Computed values

When FeS (P63/mmc) is measured, the volume is 14.47 Å³/atom (diffraction). At the r2SCAN+rVV10 level, NiAs-type iron(II) sulfide (P6_3/mmc) shows a mean atomic volume of 14.4 Å³/atom.